DFT-r2SCAN gives CaScSi (I4/mmm) a net spin moment of 0.00 μ_B/atom.
r2SCANh gives the strontium hafnium zirconium oxide Sr2HfZrO6 (Fm-3m, no. 225) a computed band-gap energy of 4.97 eV.
r2SCAN+U gives the lithium vanadium oxide Li3V2O5 (P1, no. 1) a max. atomic moment of 1.40 Bohr magnetons, a saturation magnetisation μ_0M_s of 0.00 T and an energy change from FM to the most stable non-FM ordering of -24 meV per magnetic atom.
r2SCAN+rVV10 gives tetragonal lanthanum oxychloride a density of 5.45 g/cm³, an energy relative to the most stable decomposition products of -224 meV atom⁻¹ and a cohesion energy of 6.38 eV per atom. Measurements on it find a density of 5.41 g/cm³ (PbFCl type, X-ray density from lattice constants, X-ray diffraction).
DFT-r2SCAN gives Zr3Ti2Ga3 intermetallic (P6_3/mcm, no. 193) a density of 6.43 g/cm³, an energy relative to the most stable decomposition products of -8 meV atom⁻¹, a cohesion energy of 4.96 eV per atom and a DOS at the Fermi level of 0.62 per eV per atom.
r2SCAN+rVV10 predicts that SrV2O6 (strontium metavanadate) (C2/m, no. 12) has a mean atomic volume of 14.6 Å^3/atom. In experiments on SrV2O6 (Pnma), the volume is 12.49 Å³/atom (diffraction).
DD-RSH-CAM with spin-orbit coupling predicts that Hf2N2S (P-3m1) has a computed band-gap energy of 1.89 eV.
r2SCAN+rVV10 predicts that SrSe2O5 (P-1) has a net spin moment of 0.00 μ_B/atom.
r2SCAN+U gives CrRuO4 (P2/c) a formation enthalpy of -1.70 eV per atom.
DFT-PBE gives ZrPt4 intermetallic (I4/m, no. 87) a density of 17.45 g/cm³, a cohesion energy of 6.39 eV per atom and a DOS at the Fermi level of 1.04 per eV per atom.
DFT-r2SCAN predicts that LiN3 (lithium azide) (R-3m, no. 166) has a density of 1.86 g/cm³, an energy relative to the most stable decomposition products of 56 meV atom⁻¹ and a cohesion energy of 4.14 eV per atom. As measured, LiN3 (monoclinic, C2/m) has a density of 1.83 g/cm³.
DFT-r2SCAN predicts that MgNiIrGa intermetallic (F-43m, no. 216) has a bulk modulus B0 of 168 GPa.
r2SCAN+U gives MnF3 (manganese(III) fluoride) (Pm-3m, no. 221) a formation enthalpy of -2.75 eV per atom. When MnF3 (C2/c) is measured, the formation enthalpy is -256 kcal/mol (298 K, mass spectrometry and calorimetry).
r2SCAN+rVV10 predicts that the barium ruthenium phosphide BaRuP (P2_13, no. 198) has a computed band-gap energy of 0.00 eV.
DFT-r2SCAN gives Li2SiN2 (I-42d, no. 122) a bulk modulus B0 of 114 GPa.
r2SCAN+rVV10 predicts that the calcium chromium nitride CaCrN2 (R-3m, no. 166) has a density of 4.62 g/cm³, an energy relative to the most stable decomposition products of 205 meV atom⁻¹, a cohesion energy of 4.82 eV per atom and a DOS at the Fermi level of 0.60 per eV per atom.
r2SCAN+rVV10 predicts that the thallium ytterbium chloride TlYbCl3 (Pnma, no. 62) has a mean atomic volume of 28.3 Å^3/atom.
DFT-r2SCAN predicts that the titanium manganese nitride Ti5Mn3N (P4/mmm, no. 123) has a mean atomic volume of 13.2 Å^3/atom.
DFT-PBE predicts that RuOCl2 (Cmmm, no. 65) has a mean atomic volume of 23.0 Å^3/atom.
DFT-PBEsol predicts that ZrNbCo2Sn2 intermetallic (P-4m2, no. 115) has a density of 8.36 g/cm³ and a DOS at the Fermi level of 1.38 per eV per atom.
r2SCAN+U predicts that the nickel manganese fluoride NiMnF6 (C2/m, no. 12) has a max. atomic moment of 2.57 Bohr magnetons, a saturation magnetisation μ_0M_s of 0.59 T and an energy change from FM to the most stable non-FM ordering of 7 meV per magnetic atom. In experiments on NiMnF6 (LiSbF6 type, R-3), the saturation moment per atom is 0.569 μB (4.2 K, magnetization vs 1/H).
DFT-r2SCAN predicts that the niobium rhenium ruthenium germanide Nb7Re3Ru2Ge6 (P1, no. 1) has a density of 10.79 g/cm³, a cohesion energy of 6.16 eV per atom and a DOS at the Fermi level of 0.31 per eV per atom.
r2SCAN+U gives Fe2CrO3F3 (P-1, no. 2) a formation enthalpy of -2.23 eV per atom.
r2SCAN+rVV10 predicts that the sodium copper beryllium phosphide Na2CuBe3P3 (P6_3mc, no. 186) has a computed band-gap energy of 0.49 eV.
DFT-r2SCAN predicts that Li2Al intermetallic (F-43m, no. 216) has a density of 1.25 g/cm³, an energy relative to the most stable decomposition products of 248 meV atom⁻¹, a cohesion energy of 2.17 eV per atom and a DOS at the Fermi level of 0.56 per eV per atom.
DFT-r2SCAN gives melilite-type Na2ZnV2O7 a computed band-gap energy of 3.58 eV.
r2SCAN+U gives NiBO3 (R-3, no. 148) a max. atomic moment of 1.62 Bohr magnetons, a saturation magnetisation μ_0M_s of 0.28 T and an energy change from FM to the most stable non-FM ordering of 17 meV per magnetic atom.
DFT-r2SCAN predicts that the sodium palladium arsenide Na2PdAs2 (Cmcm, no. 63) has a density of 4.40 g/cm³ and a cohesion energy of 2.93 eV per atom.
r2SCAN+U gives Cr2O3F (P1) a mean atomic volume of 9.9 Å^3/atom.
r2SCAN+U+rVV10 gives Rb2CuCoCl6 (P4/mmm) a formation enthalpy of -1.45 eV per atom.
r2SCAN+rVV10 predicts that the vanadium technetium chloride VTcCl6 (P31c, no. 159) has a mean atomic volume of 21.7 Å^3/atom.
DFT-PBEsol predicts that the rubidium lutetium fluoride RbLuF4 (R-3m, no. 166) has a mean atomic volume of 16.3 Å^3/atom.